According to r2SCAN+rVV10 shifted to the HSE06 gap, rhombohedral sodium samarium selenide NaSmSe2 (space group R-3m) has a RI (long-wavelength limit) of 2.38, an ε_inf of 5.67, a refractive index at a wavelength of 589 nm of 2.55, a long-wavelength birefringence of 0.134, a birefringence at 589 nm of 0.181 and an absorption threshold for vertical transitions at α = 1 μm⁻¹ of 3.44 eV.
At the r2SCAN+rVV10 shifted to the HSE06 gap level, trigonal DyCsGeBr6 (space group P312) shows a RI (long-wavelength limit) of 1.87, an ε_inf of 3.51, a refractive index at a wavelength of 589 nm of 1.94, a long-wavelength birefringence of 0.036, a birefringence at 589 nm of 0.049 and an Abbe number (νd) of 18.
According to r2SCAN+rVV10 shifted to the HSE06 gap, monoclinic cesium rubidium potassium iodide Cs3Rb2KI6 (space group C2/m) has a RI (long-wavelength limit) of 1.70, an ε_inf of 2.90, a refractive index at a wavelength of 589 nm of 1.74, a long-wavelength birefringence of 0.003, a birefringence at 589 nm of 0.004 and an Abbe number (νd) of 27.
At the r2SCAN shifted to the HSE06 gap level, orthorhombic yttrium mercury osmium oxide Y2HgOsO8 (space group Cmmm) shows a RI (long-wavelength limit) of 2.82, an ε_inf of 7.97, a refractive index at a wavelength of 589 nm of 3.48, a long-wavelength birefringence of 0.682, a birefringence at 589 nm of 1.190 and an absorption threshold for vertical transitions at α = 1 μm⁻¹ of 1.50 eV.
According to r2SCAN+U shifted to the HSE06 gap, cubic WMnCaSrO6 (space group F-43m) has a RI (long-wavelength limit) of 2.11, an ε_inf of 4.46, a refractive index at a wavelength of 589 nm of 2.19, an absorption threshold for vertical transitions at α = 1 μm⁻¹ of 2.75 eV, a calculated E_onset − Eg of 0.17 eV and an absorption threshold for vertical transitions at α = 10 μm⁻¹ of 4.39 eV.
According to r2SCAN+rVV10 shifted to the HSE06 gap, MgCdSeS (space group P3m1) has a RI (long-wavelength limit) of 2.21, an ε_inf of 4.90, a refractive index at a wavelength of 589 nm of 2.35, a long-wavelength birefringence of 0.012, a birefringence at 589 nm of 0.016 and an absorption threshold for vertical transitions at α = 1 μm⁻¹ of 2.46 eV.
At the r2SCAN+rVV10 shifted to the HSE06 gap level, rhombohedral AcBrClF (space group R3m) shows a RI (long-wavelength limit) of 1.79, an ε_inf of 3.22, a refractive index at a wavelength of 589 nm of 1.82, a long-wavelength birefringence of 0.015, a birefringence at 589 nm of 0.015 and an Abbe number (νd) of 43.
At the r2SCAN+rVV10 shifted to the HSE06 gap level, monoclinic lithium beryllium gallium chloride LiBeGaCl4 (space group P2_1/m) shows a RI (long-wavelength limit) of 1.86, an ε_inf of 3.48, a refractive index at a wavelength of 589 nm of 1.91, a long-wavelength birefringence of 0.058, a birefringence at 589 nm of 0.064 and an Abbe number (νd) of 28.
At the r2SCAN+U shifted to the HSE06 gap level, monoclinic NiTi2O10P2 (space group P2_1/c) shows a RI (long-wavelength limit) of 1.90, an ε_inf of 3.63, a refractive index at a wavelength of 589 nm of 1.95, a long-wavelength birefringence of 0.184, a birefringence at 589 nm of 0.210 and an Abbe number (νd) of 28.
At the r2SCAN shifted to the HSE06 gap level, orthorhombic ytterbium magnesium hydride YbMgH4 (space group Cmc2_1) shows a RI (long-wavelength limit) of 2.43, an ε_inf of 5.88, a refractive index at a wavelength of 589 nm of 3.58, a long-wavelength birefringence of 0.046, a birefringence at 589 nm of 0.356 and an absorption threshold for vertical transitions at α = 1 μm⁻¹ of 2.06 eV.
At the r2SCAN shifted to the HSE06 gap level, β-V2Pb3O8 shows a RI (long-wavelength limit) of 2.23, an ε_inf of 4.98, a refractive index at a wavelength of 589 nm of 2.31, a long-wavelength birefringence of 0.090, a birefringence at 589 nm of 0.108 and an Abbe number (νd) of 20.
At the r2SCAN shifted to the HSE06 gap level, monoclinic calcium europium ruthenium oxide Ca2EuRuO6 (space group Pc) shows a RI (long-wavelength limit) of 2.26, an ε_inf of 5.10, a refractive index at a wavelength of 589 nm of 2.52, a long-wavelength birefringence of 0.075, a birefringence at 589 nm of 0.159 and an absorption threshold for vertical transitions at α = 1 μm⁻¹ of 2.50 eV.
According to r2SCAN+U shifted to the HSE06 gap, orthorhombic SrMn3P3O12 (space group Imma) has a RI (long-wavelength limit) of 1.82, an ε_inf of 3.32, a refractive index at a wavelength of 589 nm of 2.25, a long-wavelength birefringence of 0.193, a birefringence at 589 nm of 1.272 and an absorption threshold for vertical transitions at α = 1 μm⁻¹ of 1.68 eV.
According to r2SCAN+rVV10 shifted to the HSE06 gap, orthorhombic NH4PH2S2 (space group Cmme) has a RI (long-wavelength limit) of 1.93, an ε_inf of 3.74, a refractive index at a wavelength of 589 nm of 1.99, a long-wavelength birefringence of 0.378, a birefringence at 589 nm of 0.434 and an Abbe number (νd) of 22.
At the r2SCAN shifted to the HSE06 gap level, cubic cesium vanadium nitride CsVN2 (space group Fd-3m) shows a RI (long-wavelength limit) of 3.30, an ε_inf of 10.9, a refractive index at a wavelength of 589 nm of 3.15, an absorption threshold for vertical transitions at α = 1 μm⁻¹ of 1.28 eV, a calculated E_onset − Eg of 0.02 eV and an absorption threshold for vertical transitions at α = 10 μm⁻¹ of 1.51 eV.
At the r2SCAN+U shifted to the HSE06 gap level, trigonal rubidium barium molybdenum fluoride RbBaMoF6 (space group P-31c) shows a RI (long-wavelength limit) of 1.52, an ε_inf of 2.30, a refractive index at a wavelength of 589 nm of 1.53, a long-wavelength birefringence of 0.032, a birefringence at 589 nm of 0.033 and an Abbe number (νd) of 64.
According to r2SCAN+rVV10 shifted to the HSE06 gap, monoclinic gadolinium iodide GdI3 (space group C2/m) has a RI (long-wavelength limit) of 2.05, an ε_inf of 4.21, a refractive index at a wavelength of 589 nm of 2.13, a long-wavelength birefringence of 0.032, a birefringence at 589 nm of 0.042 and an Abbe number (νd) of 17.
At the r2SCAN+rVV10 shifted to the HSE06 gap level, Cs2ThI2Br4 (space group I4/mmm) shows a RI (long-wavelength limit) of 1.88, an ε_inf of 3.52, a refractive index at a wavelength of 589 nm of 1.93, a long-wavelength birefringence of 0.040, a birefringence at 589 nm of 0.051 and an Abbe number (νd) of 23.
According to r2SCAN shifted to the HSE06 gap, orthorhombic cadmium plutonium oxide CdPuO4 (space group Cmmm) has a RI (long-wavelength limit) of 2.45, an ε_inf of 6.00, a refractive index at a wavelength of 589 nm of 3.01, a long-wavelength birefringence of 0.877, a birefringence at 589 nm of 2.006 and an absorption threshold for vertical transitions at α = 1 μm⁻¹ of 2.41 eV.
At the r2SCAN shifted to the HSE06 gap level, monoclinic rubidium yttrium mercury fluoride RbYHg2F8 (space group C2/m) shows a RI (long-wavelength limit) of 1.59, an ε_inf of 2.53, a refractive index at a wavelength of 589 nm of 1.61, a long-wavelength birefringence of 0.014, a birefringence at 589 nm of 0.016 and an Abbe number (νd) of 47.
At the r2SCAN shifted to the HSE06 gap level, monoclinic Ta2Eu2O7Cl2 (space group C2/m) shows a RI (long-wavelength limit) of 2.10, an ε_inf of 4.41, a refractive index at a wavelength of 589 nm of 2.21, a long-wavelength birefringence of 0.087, a birefringence at 589 nm of 0.146 and an Abbe number (νd) of 7.3.
According to r2SCAN shifted to the HSE06 gap+SOC, MgHgTe2 (space group R3m) has a RI (long-wavelength limit) of 2.86, an ε_inf of 8.19, a refractive index at a wavelength of 589 nm of 2.94, a long-wavelength birefringence of 0.160, a birefringence at 589 nm of 0.108 and an absorption threshold for vertical transitions at α = 1 μm⁻¹ of 0.79 eV.
At the r2SCAN shifted to the HSE06 gap+SOC level, orthorhombic zinc beryllium iodide ZnBeI4 (space group I222) shows a RI (long-wavelength limit) of 2.01, an ε_inf of 4.02, a refractive index at a wavelength of 589 nm of 2.07, a long-wavelength birefringence of 0.089, a birefringence at 589 nm of 0.100 and an Abbe number (νd) of 23.
According to r2SCAN shifted to the HSE06 gap, cubic zinc tantalum sulfide ZnTa4S8 (space group F-43m) has a RI (long-wavelength limit) of 3.52, an ε_inf of 12.4, a refractive index at a wavelength of 589 nm of 3.19, an absorption threshold for vertical transitions at α = 1 μm⁻¹ of 0.82 eV, a calculated E_onset − Eg of 0.20 eV and an absorption threshold for vertical transitions at α = 10 μm⁻¹ of 1.33 eV.
At the r2SCAN+U+rVV10 shifted to the HSE06 gap level, monoclinic V3SBr4Cl3 (space group Cm) shows a RI (long-wavelength limit) of 2.18, an ε_inf of 4.77, a refractive index at a wavelength of 589 nm of 2.36, a long-wavelength birefringence of 0.241, a birefringence at 589 nm of 0.421 and an absorption threshold for vertical transitions at α = 1 μm⁻¹ of 2.40 eV.
According to r2SCAN+U+rVV10 shifted to the HSE06 gap, tetragonal thallium tungsten bromide Tl2WBr6 (space group I4/m) has a RI (long-wavelength limit) of 2.34, an ε_inf of 5.49, a refractive index at a wavelength of 589 nm of 2.89, a long-wavelength birefringence of 0.143, a birefringence at 589 nm of 0.804 and an absorption threshold for vertical transitions at α = 1 μm⁻¹ of 1.87 eV.
According to r2SCAN shifted to the HSE06 gap, half-Heusler SnPtHf has a RI (long-wavelength limit) of 3.76, an ε_inf of 14.1, a refractive index at a wavelength of 589 nm of 4.56, an absorption threshold for vertical transitions at α = 1 μm⁻¹ of 2.46 eV, a calculated E_onset − Eg of 1.24 eV and an absorption threshold for vertical transitions at α = 10 μm⁻¹ of 2.57 eV.
At the r2SCAN shifted to the HSE06 gap level, monoclinic neodymium tantalum oxide NdTaO4 (space group P2_1/c) shows a RI (long-wavelength limit) of 2.08, an ε_inf of 4.34, a refractive index at a wavelength of 589 nm of 2.13, a long-wavelength birefringence of 0.039, a birefringence at 589 nm of 0.040 and an Abbe number (νd) of 35. When NdTaO4 (M-type fergusonite, I2/a, C2/c) is measured, the electronic permittivity is 4.57 (ceramic, 300 K, infrared reflectivity fit).
According to r2SCAN shifted to the HSE06 gap, rhombohedral AuOCl (space group R-3) has a RI (long-wavelength limit) of 2.34, an ε_inf of 5.49, a refractive index at a wavelength of 589 nm of 2.56, a long-wavelength birefringence of 0.204, a birefringence at 589 nm of 0.267 and an absorption threshold for vertical transitions at α = 1 μm⁻¹ of 2.50 eV.
According to r2SCAN+rVV10 shifted to the HSE06 gap, monoclinic potassium lithium protactinium selenide KLi3Pa2Se6 (space group C2/m) has a RI (long-wavelength limit) of 2.30, an ε_inf of 5.27, a refractive index at a wavelength of 589 nm of 2.52, a long-wavelength birefringence of 0.141, a birefringence at 589 nm of 0.276 and an absorption threshold for vertical transitions at α = 1 μm⁻¹ of 2.14 eV.
At the r2SCAN+rVV10 shifted to the HSE06 gap level, triclinic C3H3O2N4I (space group P-1) shows a RI (long-wavelength limit) of 1.87, an ε_inf of 3.50, a refractive index at a wavelength of 589 nm of 1.94, a long-wavelength birefringence of 0.536, a birefringence at 589 nm of 0.617 and an Abbe number (νd) of 14.
At the r2SCAN+rVV10 shifted to the HSE06 gap level, K4Tb3YS8 (space group R-3m) shows a RI (long-wavelength limit) of 2.16, an ε_inf of 4.67, a refractive index at a wavelength of 589 nm of 2.26, a long-wavelength birefringence of 0.104, a birefringence at 589 nm of 0.131 and an Abbe number (νd) of 15.